DFT results

[SevenNet-l3i5 (machine-learned potential)] AlB2-type CrB2, under uniaxial strain of -1% in the [0001] direction: volume = 8 Å³ per atom [experiment: unstrained CrB2 (P6/mmm): volume 7.82 Å³/atom (diffraction)]
[r2SCAN meta-GGA] KAcCl4 in Imma, #74: mean electron effective mass = 0.94 electron masses
[r2SCAN meta-GGA] AgInSn in F-43m, #216, with the lattice vectors of CuInSn: bulk modulus = 125 GPa
[WC] Mg2ZnSnO4 in C2/m: hole mass (harmonic mean over directions) = 1.222 m_e
[r2SCAN+rVV10] GeH2I2 in C2/m, #12: density = 3.920 g/cm³, mean distance to the nearest neighbour = 2.097 Å, lattice constant a = 7.319 Å, lattice constant b = 4.225 Å, lattice constant c = 9.317 Å, β of the conventional cell = 105.0 °
[HSE06 hybrid DFT] SbB3N4 in Cm, #8: calculated smallest direct gap = 0.804 eV
[r2SCAN meta-GGA] Ba2UNiO6 in Fm-3m, #225: bulk modulus = 126 GPa
[OFR2] ordered Sc2Se0.5S0.5Te2 in Pm, #6: calculated smallest direct gap = 0.929 eV
[GGA-PBEsol] AuInSn4 in I-4m2, #119: density of states within about 0.2 eV of the Fermi level = 0.545 states/eV per atom
[GGA-PBEsol] ordered Cu5Al0.5In0.5 in P-62m, #189, +2% biaxial strain parallel to (0001), zero out-of-plane strain: density of states within about 0.4 eV of the Fermi level = 0.294 states/eV per atom, energy relative to the unstrained cell = 9.455 meV/atom, mean in-plane stress, positive in tension = 6.215 GPa
[TM] TiRh2Al in Fm-3m, #225: density of states within about 0.2 eV of the Fermi level = 0.808 states/eV per atom, mean Fermi velocity = 2.618 10⁵ m/s
[rVV10] C2H7ClN4O5 in P21/c, at 6 GPa: volume = 8 Å³ per atom
[GGA-PBEsol] CoMn2NbO6 in P1, #1: elastic Debye temperature = 440.1 K
[GGA-PBEsol] AgCNO in Pnnm, #58: onset of strong absorption (10 per μm) = 4.150 eV, reflectance at 589 nm = 11.30 %, refractive index at 589 nm = 2.013, extinction coefficient at 589 nm = 0.000, refractive index at 193 nm = 2.167, extinction coefficient at 193 nm = 1.049
[MACE-MPA-0 (machine-learned potential)] LuHfIn in P4/nmm, #129: lowest optical phonon at the zone centre (negative if imaginary) = 61.37 cm⁻¹
[HSE06 hybrid DFT] YZnSb in P63/mmc, #194: calculated band gap = 0.0 eV
[OFR2] LaPt3 in Pm-3m, #221: calculated band gap = 0.0 eV
[r2SCAN meta-GGA] Sr2TiIrO6 in C2/m, #12, with the lattice vectors of Sr2HfIrO6: density of states within about 0.2 eV of the Fermi level = 0.472 states/eV per atom, shear modulus (Hill average) = 75.01 GPa, Young's modulus (Hill average) = 190.7 GPa, Poisson's ratio (Hill average) = 0.271, longitudinal speed of sound in a polycrystal = 6.031 km/s, transverse speed of sound in a polycrystal = 3.381 km/s
[HSE06 hybrid DFT] Mg2PdAl in P4/mmm, #123, under uniaxial strain of -2.4% in the [100] direction: density of states within about 0.2 eV of the Fermi level = 0.276 states/eV per atom, mean Fermi velocity = 11.21 10⁵ m/s
[BEEF-vdW] Sr2TeI2 in R-3m (remark: without LO-TO splitting): highest zone-center phonon frequency = 144 cm⁻¹
[BEEF-vdW] Mn2IrCo2PdGa2 in Fmm2, #42 (remark: doubtful: it includes the strain energy of another functional's geometry): energy relative to the P-4m2 order = 40.33 meV/atom
[HSE06 hybrid DFT] Co2Cu3Fe3 in Pm, #6: net magnetic moment = 1.6 μB per atom
[MGGAC] Nb2TaVSn4Sb4 in I4mm: density of states within about 0.4 eV of the Fermi level = 0.297 states/eV per atom
[PET-OMAD-S (machine-learned potential)] CaCu2Ga in R-3m, #166: bulk modulus = 58 GPa